Simulation summary

## Ir₂PdLi₃ (Cmmm, orthorhombic)
PBEsol results
cell volume per atom: 12 Å³/atom

## Hf2FeZn3 (R-3m)
MACE-MPA-0 (machine-learned potential) results
elastic stiffness constant C44: 71.93 GPa
highest zone-center phonon frequency of the computed cell: 282.0 cm-1
ν_VRH: 0.292
longitudinal sound speed in the polycrystalline material: 4.168 km/s
transverse elastic wave velocity in the polycrystal: 2.257 km/s
Debye temperature derived from elastic moduli: 299.8 K

## LaMo₂Si₂C (P4/mmm, tetragonal), +0.8% uniaxial strain along [110]
HSE06 results
remark: without LO-TO splitting
highest-frequency Γ mode without LO–TO splitting: 521 cm-1

## KIrS₂ (R3m, rhombohedral)
HSE06 results
frequency of the lowest Γ-point optical mode (negative values denote imaginary frequencies): 102.8 cm-1

## In₃GaAs₄ (P-4m2, tetragonal), +0.75% biaxial strain in the (110) plane
PBEsol results
cell volume per atom: 27 Å³/atom

## GaAl₄N₂As₃ (R3m, rhombohedral), +1.5% biaxial strain in the (0001) plane
SCAN+rVV10 results
cell volume per atom: 18 Å³/atom

## SrMgSe₂ (R-3m, rhombohedral), +1% biaxial strain in the (0001) plane
HSE06 results
computed minimum direct energy gap: 3.071 eV

## CaZn2WO6 (R3)
r²SCAN results
heat of formation: -2.3 eV per atom

## Cd₃Zn₄Te₇ (R3m, rhombohedral)
PET-OMat-S (machine-learned potential) results
elastic stiffness constant C44: 15.25 GPa
ν_VRH: 0.304
longitudinal sound speed in the polycrystalline material: 3.315 km/s
transverse elastic wave velocity in the polycrystal: 1.760 km/s
Debye temperature derived from elastic moduli: 183.7 K

## NaGaSe2O8 (C2/m), on the lattice of AgGaSe2O8
HSE06 results
computed minimum direct energy gap: 5.102 eV

## AuZn (P-6m2), on the lattice of AuAl
WC results
DOS within ~0.2 eV of EF: 0.394 states/eV per atom

## Hg₃STe₂ (Imm2, orthorhombic)
LDA results
remark: doubtful: it includes the strain energy of another functional's geometry
heat of formation: -0.2 eV per atom

## Al₂SeS (P3m1, trigonal)
HSE06+D3 results
remark: without LO-TO splitting
highest-frequency Γ mode without LO–TO splitting: 486 cm-1

## Rb₂NaLiSe₂ (P-4m2, tetragonal)
LDA results
remark: doubtful: it includes the strain energy of another functional's geometry
heat of formation: -1.2 eV per atom

## LaFeF₆ (Fm-3m, cubic), -1.6% biaxial strain in the (110) plane
PBEsol+U results
total magnetic moment per atom: 0.6 μB per atom

## BeCd3Se4 (P-43m)
HSE06 results
computed energy gap: 2.1 eV

## Ge₃Se₂S (P-1, triclinic)
rVV10 results
remark: doubtful: it relaxed to a cell whose proportions differ from the given one's by over 8%
heat of formation: -0.3 eV per atom

## ZrNbC2 (R3m)
PBEsol results
frequency of the lowest Γ-point optical mode (negative values denote imaginary frequencies): 160.2 cm-1

## In₄BP₂As₃ (R3m, rhombohedral)
PET-OMat-S (machine-learned potential) results
remark: without LO-TO splitting
highest-frequency Γ mode without LO–TO splitting: 586 cm-1

## TiPtCuAl (F-43m)
LDA results
heat of formation: -0.7 eV per atom

## SrAuCuSi₂ (I-4m2, tetragonal), +0.8% uniaxial strain along [001]
MS2 results
computed energy gap: 0.0 eV

## VInSbF6 (P3), +2% biaxial strain in the (0001) plane
PBEsol+U+SOC results
total magnetic moment per atom: 0.3 μB per atom

## MgZnO₂ (P4/mmm, tetragonal), -1% uniaxial strain along [110]
LDA results
computed minimum direct energy gap: 3.177 eV
expt.: MgZnO2 (alloy, P63mc): band gap 4.5 eV (film)

## BaMg₂As₂O₈ (R-3, rhombohedral)
PBEsol results
elastic stiffness constant C13: 33.58 GPa
elastic stiffness constant C33: 52.54 GPa
elastic stiffness constant C44: 42.19 GPa
ν_VRH: 0.213
longitudinal sound speed in the polycrystalline material: 5.112 km/s
transverse elastic wave velocity in the polycrystal: 3.088 km/s

## In₂YSi₂ (I4/mmm, tetragonal), on the lattice of Mg2YSi2
HSE06 results
DOS within ~0.2 eV of EF: 0.469 states/eV per atom

## In₃GaAlP₅ (Cm, monoclinic)
TM results
heat of formation: -0.3 eV per atom

## Hg₃TeS₂ (C2, monoclinic), on the lattice of Cd3TeS2
DD-r2SCANH results
computed minimum direct energy gap: 1.480 eV

## Au₂InAlS₂Se₂ (C2, monoclinic)
r²SCAN results
computed energy gap: 1.9 eV

## Zr₂HfC₂N (P-3m1, trigonal)
PBEsol results
B0: 251 GPa

## HfZrNb₂Ge₂ (I4mm, tetragonal)
PBEsol results
elastic stiffness constant C33: 319.7 GPa
elastic stiffness constant C44: 79.70 GPa
ν_VRH: 0.320

## MnRh2Al3 (P4/mmm), +1% biaxial strain in the (110) plane
PBEsol results
total magnetic moment per atom: 0.3 μB per atom

## CdTe (cadmium telluride), at 2 GPa
DD-r2SCANH results
computed minimum direct energy gap: 1.837 eV
expt.: CdTe (β, F-43m) at ambient pressure: band gap 1.44 eV (300 K)